Simulation summary

Crystal; Space group; System; Method; Computed E_gap [eV]; expt.
Cu₂CdSiSTe₂Se; #8; -; MS-B86bl; 0.55; -
MgCdS2; R3m; -; HSE12; 3.29; -
Ti₆CuPd; #200; -; rev-vdW-DF2; 0.00; -
MgAl₄; #87; -; DFT-HSE06; 0.00; -
TaCu₂In; #225; (110) biaxial strain, ε∥ = +3%, ε⊥ = 0; DFT-HSE06; 0.00; -
Sr₂CaBN₃; #123; -; vdW-DF3-opt2; 0.85; -
Ni5Al3; Cmmm; +2% biaxial strain in the (010) plane; DFT-PBEsol; 0.00; -
LaAgMgCd4; P4/mmm; -; DFT-HSE06; 0.00; -
ordered Hg₀.₂Zn₀.₈S₀.₈Se₀.₂; #160; -; DFT-HSE06; 1.14; -
Cr2AlB; P63/mmc; -; DFT-HSE06; 0.00; -
BP; #187; uniaxial [11̄00] strain of -3%, laterally clamped; rVV10; 0.64; unstrained BP (adamantine, F-43m): band gap = 2.0 eV (300 K)
Si3Ge2Sn; P3m1; -1.6% uniaxial strain along [0001]; DFT-PBEsol; 0.00; -
oP10-FeB₄; -; -; DFT-r2SCAN; 0.00; band gap = 0 eV (a metal, no gap)
Mg₂CdBN₃; #194; -; DFT-HSE06; 0.73; -
Sn4Si3GeSe12; P1; -; r²SCAN+rVV10; 1.32; -
double perovskite Sr₂AlTaO₆; -; at 4 GPa; DD-PBE0; 5.77; -
CsKClI; R3m; -; HISS; 5.23; -
TiTa2CN2; P-3m1; -; AM05; 0.00; -
KIrTe2; P-3m1; -; rSCAN; 1.11; -
B2 MgY; Pm-3m; -; DFT-r2SCAN; 0.00; -
Rb₂TiCl₆; #164; -; evGW0@r²SCAN; 5.42; -
Fe₂Pd₄CuPt; #65; at 16 GPa; DFT-PBEsol; 0.00; -
Ti3Mn3Ir2RhSn3; Imm2; -; DFT-HSE06; 1.02; -
Lu₃C₂; #164; -; DFT (LDA); 0.00; -